Crystal & Space group & System & Functional & Remark & Result & experiment \\
\hline
low quartz (silicon dioxide) & - & (0001) in-plane biaxial strain of -2% & non-SCC DFTB (tight binding) & - & V/N 11.8 Å^3/atom & unstrained SiO2 (P3221): volume 12.55 Å³/atom (diffraction) \\
Mg2SnSiN4 & I-4 & biaxially strained by +4.5% in the (001) plane, cell otherwise fixed & PBE+D3 & - & theoretical E_g (direct) 2.094 eV & - \\
NaSi2N3 & Cmc21 & -0.8% uniaxial strain along [010] & PET-OMAD-S (machine-learned potential) & - & strain energy E_s 0.568 meV atom⁻¹; axial stress under uniaxial loading (tensile positive) -2.157 GPa & - \\
WReS3Se & P3m1 & - & PBE+D3(BJ) & - & V/N 18.0 Å^3/atom & - \\
ordered W0.75Mo0.25 & Pm-3m & - & PBE & - & N(E) within ~0.2 eV of E_F 1.258 states/eV per atom; mean Fermi speed 3.874 10⁵ m/s; ħω_p (directional average) 7.708 eV; direction-averaged ρλ 4.785 10⁻¹⁶ Ω m² & - \\
HfVO4 & Cmmm & - & PBE & - & N(E) within ~0.2 eV of E_F 0.519 states/eV per atom; spin polarisation in the vicinity of the Fermi level 100 %; max. atomic spin moment m_s 1.043 Bohr magnetons & - \\
ScInSi2O7 & C2 & (001) in-plane biaxial strain of +2% & PBEsol & - & V/N 12.0 Å^3/atom & - \\
ordered In0.5Ga0.5Sb & Cm & (100) in-plane biaxial strain of -2.4% & PBEsol & - & longest In bond length in the first coordination shell 2.818 angstrom; perpendicular strain ε_⊥ along the (100) normal 1.383 % & - \\
Si2CGe & P-4m2 & (001) in-plane biaxial strain of -2% & PBE & - & lowest zone-center optical phonon frequency (negative if imaginary) 137.4 cm⁻¹ & - \\
copper cadmium germanium selenide & I-42m & - & SevenNet-l3i5+D3(BJ) (machine-learned potential) & - & formation energy per atom -0.29 eV per atom & - \\
NbMoCN & P3m1 & (0001) in-plane biaxial strain of -1.2% & AM05 & - & N(E) within ~0.2 eV of E_F 0.259 states/eV per atom; strain energy E_s 6.750 meV atom⁻¹; mean in-plane stress σ_∥ (positive = tensile) -8.611 GPa & - \\
Au5CuSn6 & P-3m1 & (0001) in-plane biaxial strain of +1.6% & r2SCAN & - & V/N 22.7 Å^3/atom & - \\
ordered Sr0.5Ca0.5F2 & R-3m & - & PBEsol & - & lattice parameter along the a axis 3.961 angstrom; unit cell dimension c 19.32 angstrom; calculated density 3.866 g/cm^3; avg. NN distance r_NN 2.375 angstrom; distance from calcium to the closest atom in its first coordination shell 2.332 angstrom; longest Ca bond length in the first coordination shell 2.400 angstrom & - \\
TaNb2MoCo8 & R3m & (0001) in-plane biaxial strain of -2% & MACE-MPA-0 (machine-learned potential) & - & V/N 12.4 Å^3/atom & - \\
H4CoO2BrCl & Cm & - & HSE06 & - & theoretical E_gap 4.14 eV & - \\
PbMnPAs & P3m1 & - & PBEsol & - & calculated density 7.559 g/cm^3; avg. NN distance r_NN 2.395 angstrom; lattice parameter along the a axis 3.484 angstrom; unit cell dimension c 7.692 angstrom; mean distance d_avg of the 4 nearest atoms from the Mn site 2.195 angstrom & - \\
AgLiO & P6_3/mmc & constrained to the NaLiO lattice & LDA & doubtful & N(E) within ~0.2 eV of E_F 0.126 states/eV per atom & - \\
wurtzite InSb & P63mc & +0.5% biaxial strain in the (11-20) plane & PBE & - & lattice parameter along the a axis 4.694 angstrom; unit cell dimension c 7.738 angstrom; calculated density 5.344 g/cm^3; avg. NN distance r_NN 2.875 angstrom; distance from antimony to the closest atom in its first coordination shell 2.875 angstrom; longest Sb bond length in the first coordination shell 2.890 angstrom & InSb (P63mc): a = 4.571, c = 7.522 Å (nanostructure, X-ray diffraction); unstrained InSb (zincblende, F-43m): density 5780 kg/m³ (298 K) \\
MgO2 & I41/amd & - & PBE & - & calculated density 2.442 g/cm^3; avg. NN distance r_NN 1.997 angstrom; lattice parameter along the a axis 3.955 angstrom; unit cell dimension c 9.790 angstrom; shortest interatomic distance involving Mg 1.997 angstrom & MgO2 (Pa-3): density 3.3 g/cm³ \\
Li2SrNb2S7 & I4/mmm & - & PBEsol & - & N(E) within ~0.4 eV of E_F 0.232 states/eV per atom & - \\
SnGeSi4N8 & Pm & +3% biaxial strain in the (001) plane & HSE06@PBE & - & theoretical E_gap 3.74 eV & - \\
GaAl2P2As & Cm & - & GFN1-xTB (tight binding) & - & Hill shear modulus 35.45 GPa; VRH Young's modulus 90.55 GPa & - \\
Na2FBr & Pmmn & - & GLLB-SC & - & theoretical E_gap 6.87 eV & - \\
ordered InP0.5As0.5 & Pmm2 & (001) in-plane biaxial strain of +1.5% & PBEsol & - & V/N 27.1 Å^3/atom & - \\
LaYAl2O6 & P4/mmm & - & r2SCAN+rVV10 & - & conduction-band effective mass 0.52 m_e & - \\
GeSi13 & R3m & biaxially strained by +2% in the (0001) plane, cell otherwise fixed & GFN1-xTB (tight binding) & - & hole conductivity effective mass (directional harmonic mean) 0.310 m_e & - \\
KLaO2 & R-3m & - & PBE & - & V/N 19.0 Å^3/atom & volume 18.49 Å³/atom (diffraction) \\
KZrPBr2 & P-6m2 & - & GW (G0W0 from LDA) & - & theoretical E_g (direct) 1.946 eV & - \\
w-BN & P63mc & +1% biaxial strain in the (0001) plane & PBE+D3(BJ) & - & theoretical E_g (direct) 8.132 eV & BN (hexagonal layered, P63/mmc): smallest direct gap 6.36 eV (film, 300 K, photocurrent excitation spectroscopy) \\
PdNiGe2 & Pmn2_1 & - & PBE & - & N(E) within ~0.2 eV of E_F 0.298 states/eV per atom & - \\
SnGe3 & P3m1 & +2.4% uniaxial strain along [0001] & PBEsol & - & strain energy E_s 5.190 meV atom⁻¹; axial stress under uniaxial loading (tensile positive) 2.707 GPa & - \\
MoAg & Cmmm & (100) in-plane biaxial strain of -1% & MACE-MPA-0 (machine-learned potential) & - & lowest zone-center optical phonon frequency (negative if imaginary) 87.60 cm⁻¹ & - \\